Crystal & Symmetry & Case & experimental value & Functional & Remark & Result \\
\hline
w-BN & P63mc & - & BN (hexagonal layered (h-BN), P63/mmc): highest zone-centre phonon 1365 cm⁻¹ (powder, Raman spectroscopy) & DFT (PBE) & without LO-TO splitting & highest optical phonon frequency at Γ 1114 cm⁻¹ \\
ZrSe2 & P-3m1 & -4.5% uniaxial strain along [11-20] & - & DFT-LDA & - & mean atomic volume 23.3 Å³ per atom \\
cubic SrTiO₃ & Pm3̄m & +2.4% axial strain along [111] at fixed cross-section & unstrained SrTiO3 (cubic perovskite, Pm-3m): smallest direct gap 3.75 eV (Γ-Γ) & DFT (PBEsol) & - & calculated minimum direct energy gap 2.082 eV \\
Si₂SSe₃ & C2 & - & - & DFT (PBE) & - & harmonic average of the effective mass of holes over crystal directions 1.060 mₑ \\
Nb₄VN₅ & I4/mmm & - & - & DFT (r2SCAN) & - & calculated E_g 0.00 eV \\
Ag₂BiPO₆ & R3 & [0001] axis strained uniaxially by +1.2% & - & DFT-LDA & - & average transverse strain -0.381 % \\
PbO & - & sheet, +2.4% uniaxial strain in its plane, at right angles to a shortest lattice vector & - & DFT (PBE) & - & electron effective mass m* 0.44 mₑ \\
Ti₇NiSi₈ & Cm & - & - & WC & - & calculated E_g 0.00 eV \\
Mg₃Hg₃Se₅S & Cm & - & - & DFT (PBE) & - & minimum first-shell distance around Mg 2.477 Å; longest Mg bond length in the first coordination shell 2.621 Å \\
Li₂VNbO₆ & R3̄ & - & - & PET-OMAD-S (machine-learned potential) & - & elastic modulus C44 102.6 GPa; Poisson's ratio (Voigt–Reuss–Hill average) 0.225; longitudinal acoustic velocity (polycrystalline average) 7.987 km/s; speed of sound (shear waves, polycrystal) 4.755 km/s; elastic Debye temperature θ_D 732.3 K \\
NbMoN₂ & P3m1 & pressure: 12 GPa & - & DFT (PBEsol) & - & unit-cell parameter a 3.012 Å; c lattice constant 5.968 Å; ρ 7.682 g/cm^3; average nearest-neighbor distance ⟨d_NN⟩ 1.933 Å; minimum first-shell distance around N 1.912 Å; longest N bond length in the first coordination shell 2.045 Å \\
Ti₃AlN & Pm3̄m & [110] axis strained uniaxially by -3% & - & DFT (PBE) & - & minimum optical phonon frequency ω_min at the Γ point (imaginary modes negative) 125.8 cm⁻¹ \\
TaPtS₄ & P2/m & - & - & DFT (PBE) & doubtful: it includes the strain energy of another functional's geometry & ΔH_f -0.63 eV atom⁻¹ \\
Li2CuSb & F-43m & -1% biaxial strain in the (001) plane & - & revPBE & - & strain energy E_s 0.659 meV atom⁻¹; average in-plane normal stress (+ tensile, − compressive) -0.603 GPa \\
Ga₅As₄Sb & Cm & [010] axis strained uniaxially by +1.5% & - & PET-OMat-S (machine-learned potential) & - & mean atomic volume 25.2 Å³ per atom \\
Ge₃Si & R3m & - & - & PET-OMAD-S (machine-learned potential) & - & minimum optical phonon frequency ω_min at the Γ point (imaginary modes negative) 64.09 cm⁻¹ \\